Calculated properties

Cr2 O4 Sn1 in R-3m by r2SCAN+U → incompressibility 32 GPa
Ba1 Nb2 O6 in Amm2 by DFT (r2SCAN) → computed energy gap 2.66 eV; vs observed: Ba1 Nb2 O6 (C2221): band gap 3.77 eV (powder, diffuse reflectance)
W4IrAl2 in I4/mmm, gap: HSE06, wavelength: 365, period: 100, width: 30, height: 150 by Meep, on r2SCAN → wire grid polarizer contrast ratio at 365 nm 37.6 dB, wire-grid transmittance T at λ = 365 nm 65 %
InN in F-43m, temperature: 300, grain: 20 by Boltzmann equation in PET-MAD, on a structure that the potential relaxed and DFT didn't → directionally averaged lattice contribution to the thermal conductivity at 300 K (MLFF + BTE) 112.54 W/(m·K), highest principal lattice thermal conductivity at 300 K from the Peierls–Boltzmann equation with a machine-learned force field 112.54 W/(m·K), Boltzmann-transport lattice thermal conductivity κl along the poorest-conducting direction at 300 K from a machine-learned force field 112.54 W/(m·K), anisotropy factor κ_lat(max)/κ_lat(min) at T = 300 K from the BTE with MLIP force constants 1.00, average isotopically pure lattice thermal conductivity at 300 K (BTE, machine-learning potential) 113.63 W/(m·K), average fractional linewidth Γ/ω at T = 300 K from the phonon BTE with an ML potential 0.20 %; vs observed: InN (P63mc): thermal conductivity 1.2 W/(cm K)
Bi1 Hf1 La2 O4 in P4/mmm by DFT (r2SCAN) → incompressibility 101 GPa
Mn1 N2 Sn1 in Pna2_1 by r2SCAN+rVV10 → shear elastic modulus 50 GPa, Young modulus 133 GPa
theta-CuGa2 by r2SCAN+rVV10 → computed energy gap 0.00 eV
Be13 Li3 Pd2 in P-6m2 by r2SCAN, at 300 K with vibrations → equilibrium volume at 300 K (r2SCAN + phonons) 9.82 A^3/atom
S3 Sn2 Th2 Y1 in I4/mmm by r2SCAN+rVV10, with independent particles → optical constant k of the film at 193 nm 1.97, optical constant n of the film at a wavelength of 193 nm 1.95, layer thickness d (OD = 3, λ = 193 nm) 54 nm
Mo1 Tc1 W2 in Fm-3m by DFT-PBEsol → incompressibility 315 GPa
Al5 B16 Ti2 V1 in P6/mmm by linear response in r2SCAN → λe-ph 0.34
Li4VO4F in Cc by Boltzmann equation in r2SCAN → off-diagonal fraction κOD/κL at 300 K (BTE, r2SCAN) 9.00 %, highest-to-lowest directional ratio of lattice thermal conductivity κl at 300 K obtained by solving the BTE with r2SCAN force constants 1.28, 300 K lattice thermal conductivity (LTC) in the lowest-κ direction from r2SCAN Boltzmann transport calculations 5.22 W/(m·K), mean ratio of phonon line width to phonon frequency at 300 K (DFT-BTE, r2SCAN) 2.30 %, average κL (r2SCAN, 300 K) 6.18 W/(m·K)